Computed values

With DFT (PBEsol), we obtain for La4Y2O9 (space group C2/m) (at 15 GPa) an average volume per atom of 14 A^3/atom.
With DFT (PBEsol), we obtain for a two-dimensional (2D) nanosheet of AlGaP2S6 an average nearest-neighbor distance of 2.175 Å, a thickness between the outermost atoms of 3.292 Å, a unit-cell edge length a of 6.140 Å and a mean distance between the gallium site and the 6 closest atoms of 2.907 Å.
Calculations on Zr6CoAlSb (space group P-62c, no. 190) with DFT (PBE) yield a DOS near EF (about ±0.4 eV) of 0.973 states/eV per atom.
With DFT (PBE), we obtain for InBi (space group Fm-3m, no. 225) an average volume per atom of 32 A^3/atom. Measurements on InBi (P4/nmm) find a volume of 29.88 Å³/atom (diffraction).
With MACE-MPA-0 (machine-learned potential), we obtain for NaAg2 (space group Fd-3m, no. 227) an average volume per atom of 22 A^3/atom. Experimentally, it has a volume of 20.72 Å³/atom (diffraction).
With DFT-LDA, we obtain for Ti12In2TlSn (space group P-6m2, no. 187) a DOS near EF (about ±0.4 eV) of 1.220 states/eV per atom.
With WC, we obtain for Pb3S2Se (space group I4/mmm, no. 139) (+1.6% (001) biaxial strain) an electron effective mass of 0.14 m0.
Calculations on VI2 (space group P-3m1, no. 164) with PBE+D3(BJ) yield a unit-cell edge length a of 4.046 Å, a c-axis length of 6.494 Å, a density of 5.497 g/cc and an average nearest-neighbor distance of 2.813 Å. In the lab, VI2 (P-3m1) shows a = 4.058, c = 6.753 Å (CdI2 type) and a density of 5.26 g/cm³.
Calculations on Ti3Co3Ge2Si (space group P-6, no. 174) (uniaxial strain ∥ [1-100]: +1.2%) with DFT-LDA yield a DOS near EF (about ±0.2 eV) of 0.807 states/eV per atom.
Calculations on BiSb3Te6 (space group R3m, no. 160) with PBE+D3(BJ) yield a unit-cell edge length a of 4.300 Å, a c-axis length of 59.94 Å, a density of 6.954 g/cc, an average nearest-neighbor distance of 3.049 Å, a minimum first-shell coordination distance d_min of Sb of 3.009 Å and a maximum first-shell bond length around antimony of 3.154 Å.
Calculations on L12 Fe3Ni (space group Pm-3m) with DFT (PBE) (remark: doubtful: it includes the strain energy of another functional's geometry) yield a heat of formation of 0.1 eV atom⁻¹.
With MACE-MPA-0 (machine-learned potential), we obtain for Cr3SnO8 (space group C2/m, no. 12) (under 9 GPa) an average volume per atom of 10 A^3/atom.
With DFT (r2SCAN), we obtain for PtSn4 (space group Ccce) (-3.6% biaxial strain in the (001) plane, other dimensions held) a DOS near EF (about ±0.2 eV) of 0.259 states/eV per atom, an E(ε) − E(0) of 36.59 meV/atom and a mean in-plane stress (negative in compression) of -7.557 GPa.
Calculations on In6GaP5As2 (space group I4mm, no. 107) with PET-OMat-S (machine-learned potential) (remark: without LO-TO splitting) yield a highest phonon wavenumber at q = 0 (without LO–TO splitting) of 285 cm^-1.
Calculations on WRe (space group Cmmm, no. 65) (+1% (100) biaxial strain) with DFT (PBEsol) (remark: without LO-TO splitting) yield a highest phonon wavenumber at q = 0 (without LO–TO splitting) of 197 cm^-1.
Calculations on cristobalite-type BAsO4 (space group I-4) (-3% biaxial strain in the (001) plane) with optB86b-vdW yield a computed energy band gap of 4.3 eV.
With DFT (PBE), we obtain for Ti2N2O (space group Cmc21, no. 36) a unit-cell edge length a of 10.09 Å, a cell parameter along the b axis of 6.051 Å, a c-axis length of 5.463 Å, a density of 2.784 g/cc, an average nearest-neighbor distance of 1.857 Å and a minimum first-shell coordination distance d_min of N of 1.907 Å.
With DFT (PBEsol), we obtain for SrMn2P2 (space group P-3m1) an average volume per atom of 17 A^3/atom.
With DFT (PBEsol), we obtain for TiSiC2 (space group P3m1) (+1.5% biaxial strain in the (0001) plane) a direction-averaged hole mass mh (harmonic mean) of 0.345 m0, an E(ε) − E(0) of 4.365 meV/atom and a mean in-plane stress (negative in compression) of 4.052 GPa.
With DFT-LDA, we obtain for Ni2Al (space group P-3m1, no. 164) (uniaxial strain ∥ [11-20]: +1.5%) an average volume per atom of 11 A^3/atom.
Calculations on Ga2AlN3 (space group P3m1, no. 156) (ordered, space group P3m1, 33% unlike pairs) with PET-MAD-S 1.6 (machine-learned potential) yield a heat of formation of -1.0 eV atom⁻¹.
Calculations on AlB2N3 (space group P-6m2, no. 187) with r2SCAN+D3(BJ) yield a DOS near EF (about ±0.4 eV) of 0.064 states/eV per atom.
With PET-OMat-S (machine-learned potential), we obtain for Ir11Ni (space group P-6m2, no. 187) a lowest zone-centre optic mode frequency (negative when imaginary) of 23.58 cm^-1.
With PET-OMat-S (machine-learned potential), we obtain for Ta2V3CN4 (space group Amm2, no. 38) (remark: without LO-TO splitting) a highest phonon wavenumber at q = 0 (without LO–TO splitting) of 669 cm^-1.